Simulation summary

## In2GeHfO7 (#8)
SevenNet-0 (machine-learned potential) results
V/N: 14.5 Å^3/atom

## rock-salt silver(I) bromide, +1% biaxial strain in the (111) plane
PW91 results
calculated VBM–CBM gap: 0.67 eV
expt.: unstrained AgBr (Fm-3m): band gap 2.5 eV (powder, UV-vis diffuse reflectance)

## GaSbI (#164)
LDA results
remark: doubtful: it includes the strain energy of another functional's geometry
ΔH_f: -0.17 eV per atom

## RuFe6 (#12)
PET-OMat-S (machine-learned potential) results
V/N: 12.0 Å^3/atom